DFT results

[PBE+U] GdNi4Ga4Al4 [I4/mmm]: lattice constant a = 8.638 angstrom, unit cell dimension c = 5.072 angstrom
[GGA-PBEsol] Au2CuSn3 [C2/m], +1% uniaxial strain along [010]: lattice constant a = 21.99 angstrom, b-axis lattice constant = 4.305 angstrom, unit cell dimension c = 5.360 angstrom, crystallographic density D_x = 10.65 g/cc, ⟨d_NN⟩ = 2.703 angstrom, shortest Cu–neighbor distance in the first coordination shell = 2.675 angstrom
[GGA-PBEsol] tetragonal Ba2FeTaO6 (barium iron tantalate) [P4/mmm]: lattice constant a = 3.980 angstrom, unit cell dimension c = 8.278 angstrom, crystallographic density D_x = 7.690 g/cc, ⟨d_NN⟩ = 2.132 angstrom, shortest Ta–neighbor distance in the first coordination shell = 1.968 angstrom, longest Ta bond length in the first coordination shell = 1.990 angstrom
[GGA-PBEsol] c-zirconia, at 12 gigapascals: lattice constant a = 4.982 angstrom, crystallographic density D_x = 6.620 g/cc, ⟨d_NN⟩ = 2.157 angstrom, shortest Zr–neighbor distance in the first coordination shell = 2.157 angstrom, longest Zr bond length in the first coordination shell = 2.157 angstrom, change in cell volume = -4.212 % [experiment: ZrO2 (cubic fluorite, Fm-3m) at ambient pressure: density = 6.09 g/cm³; ZrO2 (fluorite, Fm-3m) at ambient pressure: a = 5.07 Å]
[GGA-PBE] monoclinic C2SiTi [Cm], (001) in-plane biaxial strain of -1.6%: lattice constant a = 36.27 angstrom, b-axis lattice constant = 3.158 angstrom, unit cell dimension c = 5.677 angstrom, crystallographic density D_x = 3.578 g/cc, ⟨d_NN⟩ = 1.918 angstrom, shortest C–neighbor distance in the first coordination shell = 1.846 angstrom
[r²SCAN] trigonal SSbTe2Y2 [P-3m1]: lattice constant a = 3.991 angstrom, unit cell dimension c = 12.25 angstrom, crystallographic density D_x = 5.765 g/cc, ⟨d_NN⟩ = 2.984 angstrom
[GGA-PBE] trigonal cesium silver gallium chloride (Cs2AgGaCl6) [P-3m1], +1.6% [0001] uniaxial strain: lattice constant a = 7.399 angstrom, unit cell dimension c = 6.844 angstrom, crystallographic density D_x = 3.357 g/cc, ⟨d_NN⟩ = 2.708 angstrom, shortest Ag–neighbor distance in the first coordination shell = 2.793 angstrom, longest Ag bond length in the first coordination shell = 2.793 angstrom
[GGA-PBEsol] trigonal hafnium tungsten molybdenum nitride (HfW3Mo2N6) [P-3m1], at 16 gigapascals: lattice constant a = 2.813 angstrom, unit cell dimension c = 17.05 angstrom, crystallographic density D_x = 14.30 g/cc, ⟨d_NN⟩ = 2.147 angstrom, shortest Mo–neighbor distance in the first coordination shell = 2.144 angstrom, longest Mo bond length in the first coordination shell = 2.148 angstrom
[GGA-PBE] hexagonal close-packed aluminum: lattice constant a = 2.855 angstrom, unit cell dimension c = 4.701 angstrom, crystallographic density D_x = 2.701 g/cc, ⟨d_NN⟩ = 2.855 angstrom, closest interatomic contact involving aluminum = 2.855 angstrom [experiment: Al (phase not stated): density = 2.7 g/cm³ (293 K, cubic)]
[r²SCAN] orthorhombic CN2Zr3 [Immm]: lattice constant a = 3.275 angstrom, b-axis lattice constant = 4.622 angstrom, unit cell dimension c = 9.842 angstrom, crystallographic density D_x = 6.994 g/cc, ⟨d_NN⟩ = 2.305 angstrom, shortest N–neighbor distance in the first coordination shell = 2.310 angstrom
[r²SCAN] In2ScAlN4 [Cm]: lattice constant a = 12.46 angstrom, b-axis lattice constant = 3.412 angstrom, unit cell dimension c = 5.923 angstrom, crystallographic density D_x = 5.330 g/cc, ⟨d_NN⟩ = 2.010 angstrom, conventional unit cell angle β = 117.8 degrees
[r²SCAN] 51R-SiC [R3m], +0.5% biaxial strain in the (0001) plane: lattice constant a = 3.093 angstrom, unit cell dimension c = 128.3 angstrom, crystallographic density D_x = 3.195 g/cc, ⟨d_NN⟩ = 1.890 angstrom, shortest C–neighbor distance in the first coordination shell = 1.888 angstrom, longest C bond length in the first coordination shell = 1.895 angstrom [experiment: unstrained SiC (51R, R3m): a = 3.08, c = 129 Å, density = 3.218 g/cm³ (300 K)]
[r²SCAN] tetragonal lanthanum lutetium aluminum oxide (LaLuAl2O6) [P4/mmm], at 10 gigapascals: lattice constant a = 3.672 angstrom, unit cell dimension c = 7.336 angstrom, crystallographic density D_x = 7.788 g/cc, ⟨d_NN⟩ = 1.974 angstrom, shortest Lu–neighbor distance in the first coordination shell = 2.548 angstrom, longest Lu bond length in the first coordination shell = 2.596 angstrom
[GGA-PBE] orthorhombic intermetallic CaCo2Ga3 [Cmcm]: lattice constant a = 9.724 angstrom, b-axis lattice constant = 7.727 angstrom, unit cell dimension c = 5.281 angstrom
[GGA-PBEsol] ordered AlSe0.5S0.5, freestanding sheet: lattice constant a = 3.628 angstrom, ⟨d_NN⟩ = 2.380 angstrom, thickness excluding van der Waals radii = 4.831 angstrom, shortest Se–neighbor distance in the first coordination shell = 2.423 angstrom, longest Se bond length in the first coordination shell = 2.423 angstrom
[GGA-PBE] monoclinic GeO2 (germanium dioxide) [Cc], (001) in-plane biaxial strain of +0.75%: lattice constant a = 5.237 angstrom, b-axis lattice constant = 9.101 angstrom, unit cell dimension c = 8.614 angstrom, crystallographic density D_x = 3.386 g/cc, ⟨d_NN⟩ = 1.761 angstrom, shortest Ge–neighbor distance in the first coordination shell = 1.756 angstrom [experiment: unstrained GeO2 (argutite, P42/mnm): density = 6.28 g/cm³ (from X-ray cell)]
[GGA-PBEsol] Nd2BiO2 [I4/mmm]: lattice constant a = 3.928 angstrom, unit cell dimension c = 13.63 angstrom, crystallographic density D_x = 8.361 g/cc, ⟨d_NN⟩ = 2.538 angstrom, shortest Nd–neighbor distance in the first coordination shell = 2.279 angstrom, longest Nd bond length in the first coordination shell = 2.279 angstrom [experiment: a = 3.993 Å (powder)]
[r²SCAN] orthorhombic tantalum tungsten molybdenum phosphide (Ta2WMoP4) [Pmm2]: lattice constant a = 3.274 angstrom, b-axis lattice constant = 6.502 angstrom, unit cell dimension c = 5.674 angstrom, crystallographic density D_x = 10.53 g/cc, ⟨d_NN⟩ = 2.478 angstrom, shortest Mo–neighbor distance in the first coordination shell = 2.465 angstrom
[GGA-PBE] trigonal ordered W0.5Mo0.5N [P3m1], (0001) in-plane biaxial strain of -2%: lattice constant a = 2.804 angstrom, unit cell dimension c = 11.65 angstrom, crystallographic density D_x = 12.89 g/cc, ⟨d_NN⟩ = 2.151 angstrom, shortest N–neighbor distance in the first coordination shell = 2.125 angstrom, longest N bond length in the first coordination shell = 2.243 angstrom
[GGA-PBE] tetragonal potassium magnesium antimonide (KMgSb) [P4/nmm], (001) in-plane biaxial strain of -2%: lattice constant a = 4.745 angstrom, unit cell dimension c = 8.471 angstrom, crystallographic density D_x = 3.225 g/cc, ⟨d_NN⟩ = 3.147 angstrom, shortest K–neighbor distance in the first coordination shell = 3.588 angstrom, longest K bond length in the first coordination shell = 3.812 angstrom [experiment: unstrained KMgSb (P4/nmm): a = 4.812, c = 8.202 Å]
[DFT-LDA] monoclinic copper indium aluminum oxide (Cu2InAlO4) [C2/m], +1.6% [010] uniaxial strain: lattice constant a = 11.38 angstrom, b-axis lattice constant = 3.071 angstrom, unit cell dimension c = 5.356 angstrom, crystallographic density D_x = 5.968 g/cc, ⟨d_NN⟩ = 1.866 angstrom, shortest O–neighbor distance in the first coordination shell = 1.816 angstrom
[GGA-PBE] monoclinic holmium scandium iron boride (HoSc2FeB4) [C2/m]: lattice constant a = 12.93 angstrom, b-axis lattice constant = 4.813 angstrom, unit cell dimension c = 7.406 angstrom, conventional unit cell angle β = 106.8 degrees
[GGA-PBEsol] orthorhombic SrHfO3 (strontium hafnate) [Imma], +1% [100] uniaxial strain: lattice constant a = 5.813 angstrom, b-axis lattice constant = 8.078 angstrom, unit cell dimension c = 5.757 angstrom, crystallographic density D_x = 7.717 g/cc, ⟨d_NN⟩ = 2.155 angstrom, shortest Sr–neighbor distance in the first coordination shell = 2.494 angstrom [experiment: unstrained SrHfO3 (orthorhombic perovskite, Pnma): density = 7.6 g/cm³]
[GGA-PBEsol] cubic Cu6FeGeS8 [F-43m]: lattice constant a = 10.36 angstrom, crystallographic density D_x = 4.577 g/cc, ⟨d_NN⟩ = 2.225 angstrom, shortest S–neighbor distance in the first coordination shell = 2.178 angstrom, longest S bond length in the first coordination shell = 2.267 angstrom
[rev-vdW-DF2] monoclinic GeSeSnTe [Pm], at 0.5 gigapascals: lattice constant a = 4.557 angstrom, b-axis lattice constant = 4.159 angstrom, unit cell dimension c = 11.55 angstrom, crystallographic density D_x = 6.039 g/cc, ⟨d_NN⟩ = 2.730 angstrom, shortest Ge–neighbor distance in the first coordination shell = 2.542 angstrom
[r²SCAN] monoclinic ordered Sn0.3Ge0.4Si0.3 [Cm]: lattice constant a = 7.192 angstrom, b-axis lattice constant = 4.152 angstrom, unit cell dimension c = 17.18 angstrom, crystallographic density D_x = 4.778 g/cc, ⟨d_NN⟩ = 2.492 angstrom, conventional unit cell angle β = 98.02 degrees
[GGA-PBEsol] In2Ga3AlP6 [Cm], +1.5% uniaxial strain along [010]: lattice constant a = 14.63 angstrom, b-axis lattice constant = 3.993 angstrom, unit cell dimension c = 9.389 angstrom, crystallographic density D_x = 4.103 g/cc, ⟨d_NN⟩ = 2.389 angstrom, shortest In–neighbor distance in the first coordination shell = 2.515 angstrom
[GGA-PBEsol] tetragonal intermetallic MnFeCo [I4mm], -1% [110] uniaxial strain (remark: doubtful): lattice constant a = 2.417 angstrom, unit cell dimension c = 10.45 angstrom, crystallographic density D_x = 9.236 g/cc, ⟨d_NN⟩ = 2.415 angstrom, shortest Co–neighbor distance in the first coordination shell = 2.414 angstrom, longest Co bond length in the first coordination shell = 2.463 angstrom
[GGA-PBEsol] tetragonal ordered Hf0.5Zr0.5N [P4/mmm], (001) in-plane biaxial strain of +1.6%: lattice constant a = 3.252 angstrom, unit cell dimension c = 4.492 angstrom, crystallographic density D_x = 10.41 g/cc, ⟨d_NN⟩ = 2.246 angstrom, shortest N–neighbor distance in the first coordination shell = 2.246 angstrom, longest N bond length in the first coordination shell = 2.300 angstrom
[GGA-PBE] rhombohedral ordered Cd0.5Zn0.5O [R3m], +1% [0001] uniaxial strain: lattice constant a = 3.415 angstrom, unit cell dimension c = 17.40 angstrom, crystallographic density D_x = 5.946 g/cc, ⟨d_NN⟩ = 2.052 angstrom, shortest Zn–neighbor distance in the first coordination shell = 1.971 angstrom, longest Zn bond length in the first coordination shell = 2.069 angstrom
[GGA-PBEsol] rhombohedral scandium cadmium indium oxide (ScCdInO4) [R3m]: lattice constant a = 3.455 angstrom, unit cell dimension c = 27.85 angstrom, crystallographic density D_x = 5.816 g/cc, ⟨d_NN⟩ = 2.109 angstrom, shortest Cd–neighbor distance in the first coordination shell = 2.170 angstrom, longest Cd bond length in the first coordination shell = 2.183 angstrom
[PBE+U] monoclinic FLi4O4V [Cc]: lattice constant a = 6.034 angstrom, b-axis lattice constant = 8.554 angstrom, unit cell dimension c = 8.921 angstrom, conventional unit cell angle β = 90.40 degrees